Q: What does LDA give for Ag2CaGeS4 (No. 23) (+1.5% uniaxial deformation along [100])?
A: The mean atomic volume is 20.3 Å3/atom.

Q: What does HSE03 give for GaIrV (No. 107)?
A: The mean atomic volume is 13.7 Å3/atom.

Q: What does LDA give for ordered GeS1.5Se0.5 (No. 6)?
A: The mean atomic volume is 19.3 Å3/atom.

Task: estimate the mBEEF result for CaAl2Si2-type BaCd2As2 (P-3m1) (at 1 GPa).
Answer: mean atomic volume 27.3 Å3/atom

Task: estimate the EAM (force field) result for AuCuZr4 (No. 97).
Answer: mean atomic volume 20.6 Å3/atom

Task: estimate the r²SCAN result for CsRb3Tl2Ag2Te4 (Pm).
Answer: mean atomic volume 39.1 Å3/atom

Q: What does MS1 give for Ca2FP (No. 59)?
A: The mean atomic volume is 21.8 Å3/atom.

Q: What does GGA-PBEsol give for TlBiS2 (R-3m) (at 1 GPa)?
A: The mean atomic volume is 25.6 Å3/atom.
Experimentally, TlBiS2 (R-3m) at ambient pressure has a volume of 26.59 Å³/atom (295 K, diffraction).

Q: What does BEEF-vdW give for Hg4Mg2SSe5 (No. 8)?
A: The mean atomic volume is 29.5 Å3/atom.

Q: What does PET-OMat-S (machine-learned potential) give for BaMg2O3 (No. 71) (+1.6% equibiaxial strain in (100))?
A: The mean atomic volume is 14.0 Å3/atom.

Task: estimate the r²SCAN result for Ba5In (P4/mmm) (+2.4% biaxial strain in the (100) plane).
Answer: mean atomic volume 59.7 Å3/atom

Task: estimate the SevenNet-0 (machine-learned potential) result for As2Ge2NbTi (No. 99).
Answer: mean atomic volume 17.2 Å3/atom

Task: estimate the LDA result for CaGe3S4 (No. 6) (+1.2% equibiaxial strain in (010)) (remark: doubtful: the cells may differ in a second way, such as a distortion that only some of them made, so their differences needn't come from the stated change).
Answer: mean atomic volume 19.8 Å3/atom

Task: estimate the BLYP result for zinc-blende ZnTe.
Answer: mean atomic volume 31.6 Å3/atom
When it is measured, the volume is 28.22 Å³/atom (diffraction).

Q: What does GFN1-xTB (tight binding) give for Al3P2As (P-4m2) (at 4 GPa)?
A: The mean atomic volume is 20.4 Å3/atom.

Q: What does r²SCANh give for Cd3HgS2Se2 (R3m)?
A: The mean atomic volume is 27.1 Å3/atom.

Task: estimate the r²SCAN result for Pb4Cd2Se5Te (P-3m1) (+1.5% biaxial strain in the (0001) plane).
Answer: mean atomic volume 28.5 Å3/atom

Task: estimate the HISS result for BiCa2Cd2K4Sb3 (No. 42).
Answer: mean atomic volume 35.4 Å3/atom

Q: What does SevenNet-0 (machine-learned potential) give for Al7N4Sb3 (No. 160)?
A: The mean atomic volume is 16.8 Å3/atom.

Q: What does vdW-DF2 give for Al2As3In4Sb3 (No. 156)?
A: The mean atomic volume is 33.5 Å3/atom.

Task: estimate the GGA-PBEsol result for AlCuMg2Te4 (No. 121).
Answer: mean atomic volume 29.9 Å3/atom

Q: What does optB86b-vdW give for Mg2NSb (No. 166)?
A: The mean atomic volume is 16.8 Å3/atom.

Task: estimate the r²SCAN+SOC result for AuPd4 (No. 139).
Answer: mean atomic volume 15.5 Å3/atom

Q: What does WC give for BeLiSb (No. 186)?
A: The mean atomic volume is 16.7 Å3/atom.
Measurements on BeLiSb (P63mc) find a volume of 16.78 Å³/atom (diffraction).